First-principles data

Formula & Symmetry & System & Functional & Remark & Result & expt. \\
\hline
Pt & P6$_{3}$/mmc & - & MEAM (force field) & - & ΔE vs. FCC 11.36 meV/atom & - \\
Li$_{3}$Ag$_{3}$In$_{2}$Al$_{4}$Se$_{12}$ & I$\bar{4}$ & - & r2SCAN+D3(BJ) & - & ΔE$_{mix}$ vs. I$\bar{4}$ Ag$_{3}$InAl$_{2}$Se$_{6}$ and I$\bar{4}$ Li$_{3}$InAl$_{2}$Se$_{6}$ -2.304 meV/atom & - \\
IrGe$_{2}$ & Pnnm & - & SCAN & - & density of states within about 0.4 eV of the Fermi energy 0.389 states/eV per atom & - \\
TiNbCoSi2 & I-4m2 & at 2.5 GPa & SevenNet-0 (machine-learned potential) & - & lowest zone-center optical phonon frequency (negative if imaginary) 25.32 cm-1 & - \\
Y$_{2}$AuZn & P4/mmm & - & optB86b-vdW & - & E$_{f}$ -0.65 eV/atom & - \\
Hf$_{2}$Zr$_{2}$CN$_{3}$ & Pmmm & - & PET-MAD-S 1.6 (machine-learned potential) & - & cell volume per atom 12.1 Å³ per atom & - \\
ZnSnSeO$_{6}$ & P312 & - & SevenNet-l3i5 (machine-learned potential) & - & cell volume per atom 11.6 Å³ per atom & - \\
Al$_{6}$N$_{2}$P$_{2}$SbAs & P1 & - & DFT-PBEsol & - & E$_{f}$ -0.55 eV/atom & - \\
AuNiIn & F$\bar{4}$3m & on the lattice of AuAgIn & DFT-r2SCAN & - & density of states within about 0.2 eV of the Fermi energy 0.897 states/eV per atom; mean Fermi speed 4.597 10⁵ m/s; maximum atom-resolved spin moment 0.431 Bohr magnetons & - \\
K$_{2}$PbSSe & P2$_{1}$/m & - & DFT (LDA) & doubtful: it includes the strain energy of another functional's geometry & E$_{f}$ -0.91 eV/atom & - \\
ordered PtSe$_{1.2}$Te$_{0.8}$ & P3m1 & +2.25% uniaxial strain along [11-20] & r2SCAN+D3(BJ) & - & density of states within about 0.4 eV of the Fermi energy 0.308 states/eV per atom; strain energy per atom 4.260 meV/atom; tension-positive uniaxial stress 2.795 GPa & - \\
MgAt$_{2}$ & P4$_{2}$/nmc & - & rVV10 & - & polycrystalline shear modulus in the Voigt-Reuss-Hill approximation 5.51 GPa; Hill-averaged Young's modulus 14.75 GPa; second-order elastic constant C$_{11}$ 31.11 GPa; second-order elastic constant C$_{12}$ 4.73 GPa; second-order elastic constant C$_{13}$ 11.62 GPa & - \\
MgGeAsP & I2$_{1}$2$_{1}$2$_{1}$ & - & PBEsol+D3(BJ) & doubtful & low-frequency dielectric constant 12.9 & - \\
In$_{3}$AlP$_{3}$As & Amm2 & - & HISS+SOC & - & calculated band gap E$_{g}$ 2.14 eV & - \\
ZnNbCu$_{4}$ & F$\bar{4}$3m & on the lattice of MgNbCu4 & WC & - & density of states within about 0.2 eV of the Fermi energy 0.886 states/eV per atom & - \\
ordered Hg$_{0.2}$Zn$_{0.8}$Te & R3m & +3% uniaxial strain along [1-100], other dimensions held & DFT-r2SCAN & - & lowest zone-center optical phonon frequency (negative if imaginary) 21.72 cm-1 & - \\
CsCl-type PdCu & - & -1.5% biaxial strain in the (111) plane, other dimensions held & HISS & - & lowest zone-center optical phonon frequency (negative if imaginary) 213.8 cm-1 & - \\
InSiS$_{3}$ & P$\bar{3}$1m & +0.5% biaxial strain in the (0001) plane & HSE06+D3 & - & calculated band gap E$_{g}$ 2.28 eV & - \\
NaRb$_{2}$TlBr$_{6}$ & R$\bar{3}$ & - & DFT-r2SCAN & doubtful & hole effective mass (harmonic mean over directions) 2.254 mₑ & - \\
β-ZrSi & Cmcm & - & DFT-PBEsol & - & cell volume per atom 17.3 Å³ per atom & volume 17.49 Å³/atom (diffraction) \\
B$_{5}$P$_{2}$AsSb$_{2}$ & R3m & - & DFT-r2SCAN & - & lowest zone-center optical phonon frequency (negative if imaginary) 77.68 cm-1; average lattice thermal conductivity at room temperature 149.4 W m-1 K-1; basal-plane (⊥ c) lattice thermal conductivity at room temperature 196.9 W m-1 K-1; average lattice thermal conductivity of the isotopically pure crystal at room temperature 172.2 W m-1 K-1 & - \\
Sc3GeO & Pm-3m & - & DFT-HSE06 & doubtful: it includes the strain energy of another functional's geometry & E$_{f}$ -1.52 eV/atom & - \\
rocksalt NaBr & - & - & SOGGA & - & cell volume per atom 25.7 Å³ per atom & volume 26.64 Å³/atom (diffraction) \\
ordered In$_{0.75}$Ga$_{0.25}$Se & R3m & +3% biaxial strain in the (0001) plane & evGW0@r2SCAN & - & calculated band gap E$_{g}$ 0.60 eV & - \\